Computed values

Compound  Space group  Case  Method  Remark  Result  lab value
Hf3TaFe7Be  P3m1  -  DFT-r2SCAN  -  theoretical bandgap 0.0 eV  -
MnCrO3  Ibca  -  r2SCAN+U  -  ΔHf -2.2 eV atom⁻¹  -
Zr5SnSb3  Cmcm  -  DFT-r2SCAN  -  volume per atom 22 Å³ per atom  -
Ca3MgSn2  I-42d  -  DFT-r2SCAN  -  volume per atom 33 Å³ per atom  -
Cr4GeS8  F-43m  -  DFT-r2SCAN  -  maximum local moment m_max 2.57 μ_B; magnetisation μ0M 0.00 T; lowest energy among non-FM spin configurations, referenced to FM -17 meV per magnetic atom  -
UO3  Cmmm  -  DFT-r2SCAN  -  elastic shear modulus 34 GPa; Young's modulus 90 GPa  -
CuScTiS4  Imma  -  DFT-PBE  -  ΔHf -1.3 eV atom⁻¹  -
La2MnNi9  Cmmm  -  DFT-r2SCAN  -  ΔHf -0.2 eV atom⁻¹  -
AgAlSiO4  I-4  -  DFT-PBE  -  volumetric mass density 3.88 g/cm^3; energy relative to competing phases 36 meV per atom; cohesive energy 5.55 eV atom⁻¹  -
Mg(PO2F2)2·2H2O  P-1  -  r2SCAN+rVV10  -  volumetric mass density 2.43 g/cm^3; energy relative to competing phases 10 meV per atom; cohesive energy 4.52 eV atom⁻¹  -
NaPd2H4  I41/a  -  DFT-r2SCAN  -  volumetric mass density 5.54 g/cm^3; cohesive energy 2.87 eV atom⁻¹; total density of states (TDOS) at EF 0.12 per eV per atom  -
ThBi2  P4/nmm  -  r2SCAN+rVV10  -  elastic shear modulus 32 GPa; Young's modulus 84 GPa  -
Ba2CrPaO6  P4/mbm  compare: structure  RPBE against the same structure  -  ΔE (RPBE) relative to the lower-lying structure in the trial report 35 meV per atom  -
Mo3O3Cl11  Cm  -  DFT-r2SCAN  the magnetic order is undecided  maximum local moment m_max 0.27 μ_B; magnetisation μ0M 0.03 T; magnitude of the spin polarisation P at the Fermi energy 100 %; lowest energy among non-FM spin configurations, referenced to FM 4 meV per magnetic atom  -
Sn2P2S6  C2/c  -  r2SCAN+rVV10  -  volume per atom 25 Å³ per atom  Sn2P2S6 (P21/c): volume = 22.66 Å³/atom (diffraction)
SbBr4Cl  P-1  gap: HSE06, wavelength: 589, thickness: 500  r2SCAN+D4 with independent particles and HSE06's gap  -  polarization anisotropy of the absorption onset 0.14 eV; abs. coeff. (589 nm) 5.48 per μm; maximum theoretical power conversion efficiency (PCE) of a solar absorber layer 500 nm thick 22.5 %; ion-clamped dielectric constant within the independent-particle approximation (IPA) 4.73  -